Simulation summary

The (100) surface of TiVGe2Si2 (C2) (6.2 Å film) was studied in PBEsol, where its work function equals 4.32 eV. Zr4CN3 (P2/m, monoclinic) was studied in PET-MAD-S 1.6 (machine-learned potential), where its mean atomic volume equals 12.3 Å3/atom. Within HSE06, V_Mo× (next to 6 S) in MoSSe (P-6m2, hexagonal) (24-atom supercell at +0.8% (0001) epitaxial strain) (remark: doubtful: the moment doesn't fit the electron count, so bands are partly filled on this k-mesh) is found to have a net magnetic moment of the simulation cell (spin only) of 1.5 μ_B and a maximum local spin moment of 0.190 μ_B. Within PBEsol, PbIn (C2/m, monoclinic) is found to have a cell parameter a of 5.930 angstrom, a b-axis lattice constant of 3.441 angstrom, a unit-cell parameter c of 5.820 angstrom, a mass density of 9.525 g/cm³, a mean NN distance of 3.381 angstrom and a lattice angle β of the conventional cell of 109.0 °. Mo2WSi6 (C222, orthorhombic) was studied in r2SCAN+rVV10+SOC (remark: doubtful: the gap is so narrow that the bands may be crossed or inverted), where its theoretical E_gap equals 0.03 eV. Within optB88-vdW, As_Sn in SnAu (Cmcm, orthorhombic) (doped at 1 in 16, biaxially strained by -1.5% in the (11-20) plane) (remark: doubtful: it includes the strain energy of another functional's geometry) is found to have an energy of substitution of 0.66 eV. Within r2SCAN+rVV10, P_O (site 2 of 3) in TiSi3O8 (Immm, orthorhombic) (site fraction 1/24) (remark: doubtful) is found to have a theoretical largest energy gap near the Fermi level of 0.660 eV. Hf2ZrTiSi4 (Pm) (under +4.5% of biaxial strain in the (001) plane (on the ordered crystal's own axes)) was studied in PBEsol, where its cell parameter a equals 5.407 angstrom, its b-axis lattice constant equals 3.895 angstrom and its unit-cell parameter c equals 6.536 angstrom. The (11-20) surface of InAlO3 (R3c) (7.7 Å film) was studied in MACE-MPA-0+D3(BJ) (machine-learned potential), where its γ_surf equals 1.59 J/m2. β-GaS (P63/mmc) was studied in LDA, where its mean atomic volume equals 20.9 Å3/atom. As measured, it has a volume of 21.57 Å³/atom (diffraction). Ga_Si in ZnSiSb2 (P3m1, trigonal) (11.1% Ga substitution) was studied in PBE, where its electronic density of states near the Fermi level (within about 0.4 eV) equals 0.255 states/eV per atom. Within PBE+D3(BJ), a sheet of ordered Zr0.5Ti0.5Te2 (P2/m, monoclinic) (layer number N = 1) is found to have a work function of 4.84 eV.